Crystal  Space group  System  Theory  Result  lab value
InAgLi2  F-43m, no. 216  -  DFT-PBEsol  unit cell dimension a 6.458 Å; density 5.835 g/cm^3; mean NN distance 2.796 Å  a = 6.572 Å (diffraction)
rock salt lead(II) telluride  Fm-3m, no. 225  -  DFT-PBEsol  unit cell dimension a 6.442 Å; density 8.317 g/cm^3; mean NN distance 3.221 Å; shortest bond length from Te to its first coordination sphere 3.221 Å; distance from tellurium to the furthest atom in its first coordination sphere 3.221 Å  a = 6.462 Å (298 K), density 8.16 g/cm³ (altaite, 293 K)
CuNi  I4_1/amd, no. 141  -  DFT-PBEsol  unit cell dimension a 3.518 Å; lattice parameter c 6.965 Å; density 9.419 g/cm^3; mean NN distance 2.475 Å  -
α-aluminum trifluoride  -  under biaxial strain of -1.5% in the (0001) plane  DFT-PBEsol  unit cell dimension a 4.872 Å; lattice parameter c 12.58 Å; density 3.237 g/cm^3; mean NN distance 1.807 Å; shortest bond length from Al to its first coordination sphere 1.807 Å; distance from aluminum to the furthest atom in its first coordination sphere 1.807 Å  unstrained AlF3 (D0_14, R-3c): a = 4.92, c = 12.48 Å; unstrained AlF3 (R-3c): density 3.07 g/cm³ (288 to 298 K)
wurtzite ZnS  P63mc  -  DFT-PBEsol  unit cell dimension a 3.778 Å; lattice parameter c 6.202 Å; density 4.220 g/cm^3; mean NN distance 2.317 Å; shortest bond length from Zn to its first coordination sphere 2.317 Å; distance from zinc to the furthest atom in its first coordination sphere 2.320 Å  a = 3.82, c = 6.238 Å (wurtzite), density 4.09 g/cm³ (wurtzite 2H, X-ray density)
β-cristobalite silicon dioxide  I-42d, no. 122  -  DFT (r2SCAN)  unit cell dimension a 4.962 Å; lattice parameter c 7.325 Å; density 2.212 g/cm^3; mean NN distance 1.613 Å; shortest bond length from O to its first coordination sphere 1.613 Å; distance from oxygen to the furthest atom in its first coordination sphere 1.613 Å  a = 5.07, c = 7.17 Å (β-cristobalite); SiO2 (α-tridymite): density 2.27 g/cm³ (298 K)
Os  P63/mmc  at 1.5 GPa  DFT-PBEsol  unit cell dimension a 2.725 Å; lattice parameter c 4.306 Å; density 22.82 g/cm^3; mean NN distance 2.666 Å; shortest bond length from Os to its first coordination sphere 2.666 Å; distance from osmium to the furthest atom in its first coordination sphere 2.725 Å  Os (P63/mmc) at ambient pressure: density 22.5 g/cm³ (at STP); Os (hexagonal, P63/mmc) at ambient pressure: a = 2.74 Å
AlB2N3  I-4m2, no. 119  under biaxial strain of -0.8% in the (001) plane  DFT-PBEsol  unit cell dimension a 2.686 Å; lattice parameter c 11.97 Å; density 3.486 g/cm^3; mean NN distance 1.639 Å; shortest bond length from B to its first coordination sphere 1.599 Å; distance from boron to the furthest atom in its first coordination sphere 1.610 Å  -
C15 Pd2Ca  -  -  DFT-PBEsol  unit cell dimension a 7.607 Å; density 7.632 g/cm^3; mean NN distance 2.844 Å  a = 7.665 Å (C15 Cu2Mg type)
antifluorite K2Se  Fm-3m  at 2 GPa  DFT-PBEsol  unit cell dimension a 7.358 Å; density 2.621 g/cm^3; mean NN distance 3.186 Å; shortest bond length from K to its first coordination sphere 3.186 Å; distance from potassium to the furthest atom in its first coordination sphere 3.186 Å; volumetric change -8.704 %  K2Se (cubic, Fm-3m) at ambient pressure: density 2.29 g/cm³ (298 K); K2Se (fluorite or antifluorite, Fm-3m) at ambient pressure: a = 7.691 Å
B2 AgSc  Pm-3m, no. 221  -  DFT-PBEsol  unit cell dimension a 3.382 Å; density 6.562 g/cm^3; mean NN distance 2.929 Å; shortest bond length from Sc to its first coordination sphere 2.929 Å; distance from scandium to the furthest atom in its first coordination sphere 2.929 Å  a = 3.412 Å (diffraction)
metallic lithium  Im-3m, no. 229  -  DFT-PBEsol  unit cell dimension a 3.433 Å; density 0.570 g/cm^3; mean NN distance 2.973 Å; shortest bond length from Li to its first coordination sphere 2.973 Å; distance from lithium to the furthest atom in its first coordination sphere 2.973 Å  a = 3.5 Å (bcc, 298 K), density 0.534 g/cm³ (at STP)
AlRhRuNb  P4mm, no. 99  -  DFT (r2SCAN)  unit cell dimension a 3.007 Å; lattice parameter c 6.434 Å; density 9.245 g/cm^3; mean NN distance 2.614 Å  -
NiAs-type PtSn  P63/mmc  -  DFT-PBEsol  unit cell dimension a 4.123 Å; lattice parameter c 5.442 Å; density 13.01 g/cm^3; mean NN distance 2.731 Å  a = 4.103, c = 5.428 Å (NiAs type), density 13.18 g/cm³ (niggliite, nickeline group)
hcp aluminium  P6_3/mmc, no. 194  -  DFT-PBEsol  unit cell dimension a 2.817 Å; lattice parameter c 4.753 Å; density 2.744 g/cm^3; mean NN distance 2.817 Å; average nearest-neighbor distance around Al (CN = 12) 2.848 Å  Al (cubic, Fm-3m): density 2.7 g/cm³ (293 K)
zinc telluride  F-43m, no. 216  under uniaxial strain of +1% in the [111] direction  DFT-PBEsol  unit cell dimension a 6.077 Å; density 5.713 g/cm^3; mean NN distance 2.629 Å; shortest bond length from Te to its first coordination sphere 2.629 Å; distance from tellurium to the furthest atom in its first coordination sphere 2.638 Å; mean transverse strain ε_trans -0.198 %  unstrained ZnTe (zincblende, F-43m): a = 6.09 Å (300 K), density 5.636 g/cm³
galena (lead sulphide)  Fm-3m, no. 225  at p = 1 GPa  DFT-PBEsol  unit cell dimension a 5.867 Å; density 7.868 g/cm^3; mean NN distance 2.934 Å; shortest bond length from S to its first coordination sphere 2.934 Å; distance from sulfur to the furthest atom in its first coordination sphere 2.934 Å; volumetric change -1.547 %  PbS (Fm-3m) at ambient pressure: density 7.61 g/cm³ (298 K); PbS (cubic, Fm-3m) at ambient pressure: a = 5.94 Å
defect chalcopyrite mercury gallium sulfide  -  -  DFT-PBEsol  unit cell dimension a 5.511 Å; lattice parameter c 10.23 Å; density 5.005 g/cm^3  a = 5.507, c = 10.23 Å (tetragonal), density 5 g/cm³ (defect chalcopyrite)
α-Ta2C  P-3m1  -  DFT-PBEsol  unit cell dimension a 3.095 Å; lattice parameter c 4.921 Å; density 15.21 g/cm^3; mean NN distance 2.178 Å  a = 3.106, c = 4.946 Å (293 K, diffraction), density 15.1 g/cm³ (298 K)
rock-salt AgBr  Fm-3m  at 6 GPa  DFT-PBEsol  unit cell dimension a 5.506 Å; density 7.473 g/cm^3; mean NN distance 2.753 Å; shortest bond length from Br to its first coordination sphere 2.753 Å; distance from bromine to the furthest atom in its first coordination sphere 2.753 Å; volumetric change -8.589 %  AgBr (fcc, Fm-3m) at ambient pressure: a = 5.774 Å; AgBr (rock-salt, Fm-3m) at ambient pressure: density 6.473 g/cm³
dipotassium sodium aluminum hexafluoride  Fm-3m, no. 225  -  DFT-PBEsol  unit cell dimension a 8.118 Å; density 3.007 g/cm^3; mean NN distance 2.074 Å  a = 8.118 Å (295 K, powder X-ray diffraction), density 3.002 g/cm³ (elpasolite, calculated from X-ray cell)
Cu2TaTi  P-6m2, no. 187  -  DFT (r2SCAN)  unit cell dimension a 2.744 Å; lattice parameter c 9.067 Å; density 9.995 g/cm^3; mean NN distance 2.744 Å  -
Sc2AlN3  P-3m1  -  DFT-PBEsol  unit cell dimension a 3.076 Å; lattice parameter c 7.475 Å; density 4.309 g/cm^3; mean NN distance 2.153 Å  -
Al2Ni  P-3m1, no. 164  -  DFT-PBEsol  unit cell dimension a 2.780 Å; lattice parameter c 6.052 Å; density 4.618 g/cm^3; mean NN distance 2.452 Å  -
δ′-niobium mononitride  P6_3/mmc, no. 194  under biaxial strain of +1% in the (0001) plane  DFT-PBEsol  unit cell dimension a 2.988 Å; lattice parameter c 5.481 Å; density 8.381 g/cm^3; mean NN distance 2.203 Å; shortest bond length from N to its first coordination sphere 2.203 Å; distance from nitrogen to the furthest atom in its first coordination sphere 2.203 Å  unstrained NbN (δ', anti-NiAs type, P63/mmc): a = 2.968, c = 5.549 Å (298 K); unstrained NbN (δ, cubic, Fm-3m): density 8.3 g/cm³
NaTl-type ZnLi  Fd-3m, no. 227  -  DFT-PBEsol  unit cell dimension a 6.059 Å; density 4.319 g/cm^3; mean NN distance 2.624 Å  a = 6.234 Å (B32)
3C-carborundum  F-43m, no. 216  at p = 5 GPa  DFT-PBEsol  unit cell dimension a 4.325 Å; density 3.291 g/cm^3; mean NN distance 1.873 Å; shortest bond length from Si to its first coordination sphere 1.873 Å; distance from silicon to the furthest atom in its first coordination sphere 1.873 Å; volumetric change -2.146 %  SiC (3C, F-43m) at ambient pressure: a = 4.36 Å (298 K); SiC (β, cubic, F-43m) at ambient pressure: density 3.21 g/cm³ (theoretical)
cubic lithium sulphide  -  at p = 6 GPa  DFT-PBEsol  unit cell dimension a 5.444 Å; density 1.892 g/cm^3; mean NN distance 2.357 Å; shortest bond length from S to its first coordination sphere 2.357 Å; distance from sulfur to the furthest atom in its first coordination sphere 2.357 Å; volumetric change -10.80 %  Li2S (Fm-3m) at ambient pressure: density 1.66 g/cm³; Li2S (antifluorite, Fm-3m) at ambient pressure: a = 5.708 Å
rhombohedral elemental bismuth  -  at p = 4 GPa  DFT-PBEsol  unit cell dimension a 4.446 Å; lattice parameter c 11.13 Å; density 10.93 g/cm^3; mean NN distance 3.047 Å; shortest bond length from Bi to its first coordination sphere 3.047 Å; distance from bismuth to the furthest atom in its first coordination sphere 3.297 Å  Bi (rhombohedral, R-3m) at ambient pressure: density 9.8 g/cm³ (298 K); Bi (trigonal, R-3m) at ambient pressure: a = 4.55, c = 11.86 Å
Mg2SrSb2  P-3m1, no. 164  under biaxial strain of -2% in the (0001) plane  DFT-PBEsol  unit cell dimension a 4.608 Å; lattice parameter c 7.861 Å; density 4.363 g/cm^3; mean NN distance 2.925 Å; shortest bond length from Sr to its first coordination sphere 3.329 Å; distance from strontium to the furthest atom in its first coordination sphere 3.329 Å  unstrained Mg2SrSb2 (Al2CaSi2 type, P-3m1): density 4.2 g/cm³ (X-ray density); unstrained Mg2SrSb2 (P-3m1): a = 4.7, c = 7.83 Å (diffraction)
ScAlN2  P3m1  -  DFT-PBEsol  unit cell dimension a 3.327 Å; lattice parameter c 5.118 Å; density 3.383 g/cm^3; mean NN distance 1.940 Å; shortest bond length from Al to its first coordination sphere 1.882 Å; distance from aluminum to the furthest atom in its first coordination sphere 1.979 Å  -
rock-salt NbC  Fm-3m  -  DFT-PBEsol  unit cell dimension a 4.448 Å; density 7.916 g/cm^3; mean NN distance 2.224 Å; average nearest-neighbor distance around Nb (CN = 6) 2.224 Å  a = 4.471 Å (NaCl type, powder, 301 K, X-ray diffraction), density 7.8 g/cm³ (fcc, pyrolytic deposit)